{"formula": "AuPt2Ni", "sg": "P4mm", "xc": "r²SCAN", "average volume per atom [A^3/atom]": 14.7}
{"formula": "VMn2O4", "sg": "Cm", "xc": "r2SCAN+U", "average volume per atom [A^3/atom]": 11.2}
{"formula": "CuRaLiF6", "sg": "P312", "xc": "r²SCAN", "average volume per atom [A^3/atom]": 15.0}
{"formula": "Hf3Se", "sg": "I-4", "xc": "r²SCAN", "average volume per atom [A^3/atom]": 20.0}
{"formula": "Cu3Ni3Ti2", "sg": "R32", "xc": "r²SCAN", "average volume per atom [A^3/atom]": 12.2}
{"formula": "BaAtF", "sg": "P4/nmm", "xc": "r2SCAN+rVV10", "average volume per atom [A^3/atom]": 30.2}
{"formula": "W2NbTa8", "sg": "C2/m", "xc": "r²SCAN", "average volume per atom [A^3/atom]": 17.6}
{"formula": "Al2In2Ba3", "sg": "C2/m", "xc": "r²SCAN", "average volume per atom [A^3/atom]": 36.7}
{"formula": "UO2(H2AsO4)2·H2O", "sg": "C2/c", "xc": "r2SCAN+rVV10", "average volume per atom [A^3/atom]": 10.4}
{"formula": "CuAtO3(OH)", "sg": "Pnma", "xc": "r2SCAN+U", "average volume per atom [A^3/atom]": 11.9}
{"formula": "C4H6O7Sr", "sg": "P21", "experimental value": "volume = 10.15 Å³/atom (298 K, diffraction)", "xc": "r2SCAN+rVV10", "average volume per atom [A^3/atom]": 9.8}
{"formula": "C12H8Br2FeN4", "sg": "Pnnm", "xc": "r2SCAN+rVV10", "average volume per atom [A^3/atom]": 12.7}
{"formula": "BaSb2P", "sg": "C2/m", "xc": "r2SCAN+rVV10", "average volume per atom [A^3/atom]": 32.0}
{"formula": "Al2Cu3NiHf2", "sg": "P3m1", "xc": "r²SCAN", "average volume per atom [A^3/atom]": 14.8}
{"formula": "ScTeO3Cl", "sg": "Pnma", "xc": "r²SCAN", "average volume per atom [A^3/atom]": 17.3}
{"formula": "InPt4Ti", "sg": "Cmcm", "xc": "r²SCAN", "average volume per atom [A^3/atom]": 16.9}
{"formula": "hexagonal Y3Ge5", "sg": "P-62c", "xc": "r²SCAN", "average volume per atom [A^3/atom]": 21.5}
{"formula": "Sn2FeLa", "sg": "P-1", "xc": "r²SCAN", "average volume per atom [A^3/atom]": 25.0}
{"formula": "YBaF5", "sg": "C2/c", "xc": "r²SCAN", "average volume per atom [A^3/atom]": 15.0}
{"formula": "Zr3YC2S2", "sg": "P3m1", "xc": "r²SCAN", "average volume per atom [A^3/atom]": 16.3}
{"formula": "Pu7GeCl12", "sg": "R-3", "xc": "r2SCAN+U", "average volume per atom [A^3/atom]": 33.2}
{"formula": "Ga2ZnBa", "sg": "R-3m", "xc": "r²SCAN", "average volume per atom [A^3/atom]": 25.2}
{"formula": "Au2Bi2Sb", "sg": "R-3m", "xc": "r2SCAN+rVV10", "average volume per atom [A^3/atom]": 25.6}
{"formula": "MgLaCa2", "sg": "I4/mmm", "xc": "r²SCAN", "average volume per atom [A^3/atom]": 37.0}